Simulation summary

| crystal | symmetry | system | lab value | method | remark | reciprocal of the direction-averaged inverse hole effective mass [m₀] |
|---|---|---|---|---|---|---|
| orthorhombic GeS | Pnma | +2% uniaxial strain along [001] | unstrained GeS (orthorhombic layered, Pnma): hole mass = 2.44 m_e (along c, 77 K, ARPES) | DFT-LDA | - | 0.357 |
| tetragonal SnZnO2 | P4mm | - | - | DFT-LDA | doubtful | 0.837 |